Calculated properties

* trigonal H2CdO2 in P-3m1: r2SCAN+D4 calculated bandgap energy 2.24 eV [measured: H2CdO2 (P-3m1): band gap = 4.45 eV (nanostructure, 40 nm, optical absorption)]
* rhombohedral Mo6Cr7 in R-3m: TPSS (remark: doubtful: it includes the strain energy of another functional's geometry) E_f 0.12 eV per atom
* monoclinic In4Al2P3Sb3 in Cm, biaxially strained by +3% in the (001) plane: PET-OMat-S (machine-learned potential) strain energy 15.77 meV per atom, average in-plane stress (σxx + σyy)/2 (tensile > 0) 2.778 GPa
* monoclinic CdZnNb2S7 in C2, biaxially strained by +0.75% in the (001) plane: PBEsol (remark: doubtful) electron band mass 1.21 m₀
* rhombohedral Co3NiGeSi3 in R3, biaxially strained by -1% in the (0001) plane: PBEsol volume 10.9 Å³/atom
* tetragonal ZrVF6 in I4/mmm: PBEsol volume 16.5 Å³/atom [measured: ZrVF6 (Fm-3m): volume = 16.74 Å³/atom (diffraction)]
* trigonal ordered CdS0.25Se0.25Te0.5 in P3m1, P3m1 ordering, 30% unlike pairs: SevenNet-l3i5 (machine-learned potential) stiffness matrix element C44 11.25 GPa, maximum zone-centre phonon frequency ω_max of the modelled cell 254.3 cm⁻¹, energy measured from that of the P3m1 ordering with an unlike-pair fraction of 20% 0.822 meV per atom, Poisson's ratio (Hill) 0.355, aggregate compressional wave velocity VP 3.224 km/s, speed of sound (shear waves, polycrystal) 1.528 km/s
* orthorhombic KLaPt2Sb2 in Pmm2, biaxially strained by -0.5% in the (001) plane: vdW-DF-cx DOS within ~0.2 eV of EF 0.558 states/eV per atom
* beta-GaN, +2.25% [001] uniaxial strain: PBE lowest optical-branch frequency at the BZ center (negative for an imaginary mode) 504.5 cm⁻¹, average high-frequency dielectric constant 6.210, isotropically averaged refractive index n(λ → ∞) 2.492 [measured: unstrained GaN (zinc blende, F-43m): electronic permittivity = 5.35 (single crystal, 300 K), refractive index = 2.3 (infrared)]
* triclinic ordered Mg0.25Cd0.5Hg0.25S in P1, P1 ordering, 67% unlike pairs: PBE+D3(BJ) (remark: doubtful: it includes the strain energy of another functional's geometry) E_f -0.79 eV per atom
* orthorhombic In4O4SSe in Pmmm, biaxially strained by +2% in the (001) plane: PBEsol volume 17.8 Å³/atom
* rhombohedral HgAuAlO4 in R3m: SevenNet-l3i5 (machine-learned potential) lowest optical-branch frequency at the BZ center (negative for an imaginary mode) -141.4 cm⁻¹
* orthorhombic La2PdNiGa4 in Amm2, +1% [010] uniaxial strain: PBEsol DOS within ~0.2 eV of EF 0.672 states/eV per atom, strain energy 0.745 meV per atom, applied uniaxial stress (σ > 0 for tension) 1.275 GPa
* orthorhombic BiSbN2Cl2 in Cmmm: PBE (remark: doubtful) DOS within ~0.2 eV of EF 0.278 states/eV per atom
* orthorhombic ordered Sn0.5Si0.5O2 in Cmmm: LDA (remark: without LO-TO splitting) top zone-centre optical mode 847 cm⁻¹
* rhombohedral GaAlO3 in R-3, R-3 ordering, 62% unlike pairs: PBE energy relative to the ordered R3c structure 13.02 meV per atom
* tetragonal ordered BaZr0.5Ti0.5O3 in P4/mmm: PBEsol volume 13.6 Å³/atom
* rhombohedral InBAs2 in R3m: PBE DOS within ~0.2 eV of EF 0.116 states/eV per atom
* trigonal Rb3Ta2NbO9 in P-3m1, in the K3Ta2NbO9 lattice: PBE mean NN distance 2.180 angstrom, mean distance d_avg of the 12 nearest atoms from the Rb site 2.848 angstrom
* A15 Mo3Ga, -1.5% [001] uniaxial strain: r2SCAN calculated density 9.914 g/cm³, mean NN distance 2.530 angstrom, d_min(Mo–first shell) 2.434 angstrom, largest Mo–ligand distance in the first coordination shell 3.029 angstrom, strain averaged over the two transverse directions 0.364 %
* trigonal BaSr2O3 in P-3m1, -2% [0001] uniaxial strain: rigid-ion Morse (force field) volume 18.1 Å³/atom
* K2NiF4-type Sr2MoO4, -2.4% [110] uniaxial strain: WC calculated bandgap energy 0.00 eV [measured: unstrained Sr2MoO4 (I4/mmm): band gap = 0 eV (a metal, no gap)]
* tetragonal ordered HgS0.5Se0.5 in P-4m2: PBE+D4 volume 27.9 Å³/atom
* rhombohedral ordered Cd0.25Zn0.75S0.5Se0.5 in R3m, biaxially strained by -1.2% in the (11-20) plane: r2SCAN+D3(BJ) strain energy 2.435 meV per atom, average in-plane stress (σxx + σyy)/2 (tensile > 0) -1.461 GPa